{"compound": "TiNb2Fe2Pd", "space_group": "#107", "method": "DFT-r2SCAN", "density of electronic states g(E) within roughly 0.4 eV on either side of the Fermi level [states/eV per atom]": 0.775, "ω_max(Γ) of the simulation cell [cm⁻¹]": 331.2}
{"compound": "Ca2Al3GaTe8", "space_group": "#6", "method": "DFT (LDA)", "theoretical lowest direct band-gap energy E_dir [eV]": 1.170}
{"compound": "BaNi2As2", "space_group": "#164", "method": "AM05", "formation energy from the elements [eV atom⁻¹]": -0.55}
{"compound": "BaY", "space_group": "#194", "method": "DFT-r2SCAN", "remark": "doubtful", "average electron speed at the Fermi level [10⁵ m/s]": 2.350}
{"compound": "TiAuZnGa", "space_group": "#47", "method": "DFT-HSE06", "formation energy from the elements [eV atom⁻¹]": -0.35}
{"compound": "Heusler ScCo2Sn", "system": "+1.5% biaxial strain in the (001) plane", "experiment": "unstrained ScCo2Sn (Fm-3m): ordered moment = 0.55 μB (for Co, magnetization at 5 K)", "method": "DFT-PBEsol", "density of electronic states g(E) within roughly 0.2 eV on either side of the Fermi level [states/eV per atom]": 0.405, "average electron speed at the Fermi level [10⁵ m/s]": 3.944, "electron spin polarization in an energy window around EF [%]": 75.64, "max. atomic spin moment ms [μB]": 0.634, "strain energy [meV per atom]": 5.109, "average in-plane normal stress (+ tensile, − compressive) [GPa]": 3.698}
{"compound": "BaSn2", "space_group": "#227", "method": "MS-PBEl", "remark": "doubtful", "density of electronic states g(E) within roughly 0.2 eV on either side of the Fermi level [states/eV per atom]": 0.606}
{"compound": "Ag2Zn", "space_group": "#139", "system": "+1.2% biaxial strain in the (100) plane", "method": "optB88-vdW", "remark": "doubtful: the differences between the cells may be largely numerical noise or rounding", "lowest optical-branch frequency at the BZ center (negative for an imaginary mode) [cm⁻¹]": 77.88}
{"compound": "CsPbBr3", "space_group": "R-3c", "experiment": "CsPbBr3 (Pnma): volume = 39.66 Å³/atom (293 K, diffraction)", "method": "DFT-PBEsol", "volume per atom [Å³ per atom]": 39.4}
{"compound": "MgHg2Zn2Te5", "space_group": "#119", "method": "DFT-r2SCAN", "lowest optical-branch frequency at the BZ center (negative for an imaginary mode) [cm⁻¹]": 16.70}
{"compound": "K2YScTe4", "space_group": "P2/m", "method": "DFT-PBEsol", "remark": "doubtful", "electron band mass [m0]": 0.55}
{"compound": "ordered Hf0.5Ti1.5Pd", "space_group": "#99", "method": "DFT-PBEsol", "theoretical VBM–CBM gap [eV]": 0.00}